DFT results

Formula, Symmetry, Case, experiment, Method, Remark, Result
NdLuF6, "P321, trigonal", -, -, DFT (r2SCAN), -, ρ 7.52 g cm⁻³; E_hull (compound itself excluded from the hull) 33 meV/atom
CdGeTe2, "P3m1, trigonal", -, -, r²SCAN+rVV10, -, ρ 5.94 g cm⁻³; E_hull (compound itself excluded from the hull) 74 meV/atom; cohesive energy 2.82 eV/atom
ScHfN2, "R-3m, rhombohedral", pair: Hf Sc, -, "a learned potential, in random cells that it relaxed and DFT didn't", -, MLFF-predicted energy of ordering for MLFF-relaxed structures not relaxed in DFT 0.0 meV/atom
Ti3NbN4, "P6_3/mmc, hexagonal", spin-orbit: if heavy, -, DFT (r2SCAN), -, "lowest principal value of ρ_e-ph at room temperature from r2SCAN with any correction for spin-orbit interaction 47.01 μΩ cm; resistivity anisotropy ρ_max/ρ_min (r2SCAN, with any spin-orbit correction) 1.14; r2SCAN Ziman electron-phonon resistivity at 77 K, SOC-corrected where applicable 3.97 μΩ cm; phonon-limited TCR at room temperature (r2SCAN, including any SOC correction) 0.433 % per K; r2SCAN Drude scattering time τ of electrons at room temperature, including any SOC correction 5.2 fs; r2SCAN plasma energy including any spin-orbit correction 4.30 eV"
Si7C9, "P3m1, trigonal", -, -, hybrid DFT (HSE06), -, calculated E_g 2.7 eV
Mg5Zn3Se16(2-1-16), "R-3, rhombohedral", -, -, DFT (r2SCAN), -, surface energy per unit area 0.5 J m-2
WTeSe, "P-6m2, hexagonal", start: r²SCAN, -, G0W0 from r²SCAN, -, "minimum direct band gap E_g (G0W0 on r2SCAN) 1.10 eV; energy difference between the lowest direct and fundamental quasiparticle gaps (G₀W₀, r²SCAN starting point) 0.07 eV"
GeSiAs2, "P3m1, trigonal", -, -, r²SCAN+D4, -, shear modulus 24 GPa; modulus of elasticity 58 GPa
GeNb2O6, "Pbcn, orthorhombic", -, -, hybrid DFT (HSE06), -, ΔE_f -2.3 eV/atom
Hf2AlC MAX phase, -, -, -, DFT (r2SCAN), -, volume 17 Å³ per atom
CuTe5, P-3m1, -, -, "r²SCAN, intrinsic part, bands filled at 300 K", -, "σ_SH (r2SCAN, spin ∥ spin current) 203 ħ/e S/cm; σ_SH (r2SCAN) 330 ħ/e S/cm"
TiVFe4Si2, "P4/mmm, tetragonal", "double counting: fixed, bands: r2scan, kelvin: 600", -, "r²SCAN+DMFT at 600 K with a fixed double counting, paramagnetic, with an assumed rate for phonons", with mostly assumed scattering, dc resistivity ρ at T = 600 K (DMFT) 190 μΩ cm
SbBr3, Pnma, -, -, r²SCAN's bands fitted to HSE06's (with spin-orbit coupling), -, E_CBM − E_VBM of the bands used (HSE06+SOC) 3.72 eV
LaOsGe3(101), "I4mm, tetragonal", -, -, r²SCAN+rVV10, -, surface energy per unit area 1.5 J m-2
PdPtS2(102), "Pmmm, orthorhombic", -, -, DFT (r2SCAN), may be polar, surface energy per unit area 1.0 J m-2
TeSeO4, Cc, -, TeSeO4 (P1): volume 15.14 Å³/atom (diffraction), r²SCAN+rVV10, -, volume 15 Å³ per atom